Computed values

With DFT (PBEsol), we obtain for Pd2Ni2GeSi [P4mm] a volume of 12.9 Å³/atom.

Calculations on HfTiSiGe [P21/m] (+2.4% biaxial strain in the (001) plane) with r2SCAN meta-GGA yield a volume of 16.9 Å³/atom.

With r2SCAN meta-GGA, we obtain for Bi2SO5 [P1, #1] (at 5 GPa) a volume of 13.2 Å³/atom.

With r2SCAN meta-GGA, we obtain for TiVO4 [I-4m2, #119] a volume of 11.1 Å³/atom.

Calculations on MoPt3S8 [C2/m, #12] with r2SCAN+rVV10 yield a volume of 18.8 Å³/atom.

With r2SCAN meta-GGA, we obtain for VW2 [P21/m, #11] a volume of 15.1 Å³/atom.

Calculations on MnFe3Co2Ni2 [Amm2, #38] with MACE-MPA-0 (machine-learned potential) yield a volume of 11.6 Å³/atom.

When unstrained NbCo2 (Fd-3m) is measured, the volume is 12.95 Å³/atom (diffraction). With DFT (PBEsol), we obtain for NbCo2 [P63/mmc, #194] (ε_biax = -1.6% in the (0001) plane) a volume of 12.0 Å³/atom.

With DFT (PBEsol), we obtain for ZrIr2Au [P4/mmm, #123] (uniaxially strained by -1% along [001]) a volume of 15.9 Å³/atom.

With HSE06+D3, we obtain for ordered Ga0.5Al0.5Te0.375Se0.125S0.5 [P3m1, #156] a volume of 25.9 Å³/atom.

Calculations on Sc2GeTe4 [I-4m2, #119] with r2SCAN meta-GGA yield a volume of 29.2 Å³/atom.

Calculations on AgSn2Se3 [Immm, #71] with r2SCAN meta-GGA yield a volume of 24.4 Å³/atom.